Simulation summary

- Li2KBN2 (I4/mmm, #139): r2SCAN calculated band gap 4.12 eV
- Sn2Al2FeMn (P-4m2, #115), -3.6% (001) biaxial strain: LDA calculated band gap 0.00 eV
- Ga2Mg4O7 (P6_3/mmc, #194), pressurized to 8 GPa: PBEsol calculated band gap 2.81 eV
- ordered GaP0.5As0.5 (P3m1, #156): HSE06@PBE calculated band gap 1.43 eV; vs experiment: GaP0.5As0.5 (alloy, F-43m): band gap = 2.05 eV
- MgCd2ZnSe4 (P1): HSE06@PBE calculated band gap 1.89 eV
- SnGe4Te5 (Cm), +2.4% biaxial strain in the (001) plane: AM05 calculated band gap 0.50 eV
- β-V2O5 (P21/m): r²SCAN+rVV10 calculated band gap 1.80 eV; vs experiment: V2O5 (orthorhombic alpha-V2O5, Pmmn): optical gap = 2.47 eV (powder, UV-Vis absorption)
- hexagonal AlYO3 (P6_3/mmc, #194): r²SCAN+rVV10 calculated band gap 4.29 eV
- SnSSe (P63mc), +0.75% biaxial strain in the (0001) plane: PBE0@PBE calculated band gap 1.98 eV; vs experiment: SnSSe (alloy, P-3m1): band gap = 1.59 eV (nanostructure, diffuse reflectance)
- Zn3SSeTe (Imm2, #44): TPSS calculated band gap 1.27 eV
- ErSi2 (P6/mmm, #191), -1% (0001) biaxial strain: r2SCAN calculated band gap 0.00 eV
- chalcopyrite NaPN2 (I-42d, #122), ε_biax = -2.4% in the (001) plane, all other strains zero: GW (G0W0 from PBEsol) calculated band gap 6.59 eV
- GeSi2O6 (C2, #5): PBEsol calculated band gap 4.69 eV
- AgYSTe (Pmm2, #25): GW (G0W0 from PBE) calculated band gap 0.89 eV
- NbScSe4 (P-6m2, #187): r²SCAN+SOC calculated band gap 0.00 eV
- FeLi2O3 (Cmc2_1, #36), ε_biax = +2% in the (100) plane, all other strains zero: PBEsol0 calculated band gap 2.95 eV
- HfZrO4 (P-4m2), +1.6% uniaxial strain along [110]: GW (G0W0 from PBE) calculated band gap 5.68 eV
- Co7Sc4Ge6 (Im-3m, #229), uniaxial [111] strain of -0.8%: rev-vdW-DF2 calculated band gap 0.00 eV
- In2TeP (Imma, #74): PBE+D3(BJ) calculated band gap 0.00 eV
- AlLaO3 (Imma, #74): GW (G0W0 from PBEsol) calculated band gap 5.38 eV; vs experiment: AlLaO3 (amorphous): band gap = 5.6 eV
- GaScSi2O7 (C2, #5): B3LYP calculated band gap 6.37 eV
- ordered Na0.5Li0.5NbO2 (P-3m1, #164): r2SCAN calculated band gap 1.76 eV
- GeSiO4 (Pmn21): GW (G0W0 from PBE) calculated band gap 5.77 eV
- ordered Mg0.75Zn0.25S (P3m1, #156): PW91 calculated band gap 2.73 eV
- wurtzite BeSe (P63mc), -3% biaxial strain in the (0001) plane: GW (G0W0 from PBE) calculated band gap 3.94 eV; vs experiment: unstrained BeSe (adamantine, F-43m): band gap = 4.3 eV (300 K)
- ZnV2O6 (C2), +1.5% uniaxial strain along [001], other dimensions held: PBE calculated band gap 2.52 eV; vs experiment: ZnV2O6 (C2): optical gap = 2.09 eV (from a Tauc plot for an indirect gap, at an unstated temperature, by diffuse reflectance, on a powder)
- TiCaO3 (P4mm, #99), lattice parameters set to PbTiO3 values: LDA calculated band gap 2.07 eV; vs experiment: unstrained TiCaO3 (orthorhombic, Pnma): band gap = 3.6 eV
- ordered CaZr0.5Ti0.5O3 (Fm-3m, #225): HSE06 calculated band gap 4.00 eV
- CsCl-type RhMn, +2% (001) biaxial strain: r2SCAN calculated band gap 0.00 eV
- Fe3Ni3Si2 (Pmmm), -2% biaxial strain in the (100) plane: PBE calculated band gap 0.00 eV
- SnZrBa2O6 (P4/mmm, #123), +1% [100] uniaxial strain, lateral dimensions fixed: HSE06@PBE calculated band gap 3.84 eV; vs experiment: unstrained BaZr0.5Sn0.5O3 (alloy, Pm-3m): band gap = 4.2 eV (UV-vis diffuse reflectance at room temperature)
- AlGaO3 (R3, #146), +2% (0001) biaxial strain: HSE06@PBE calculated band gap 5.21 eV; vs experiment: AlGaO3 (alloy, R-3c): band gap = 6.45 eV (film, XPS energy-loss onset)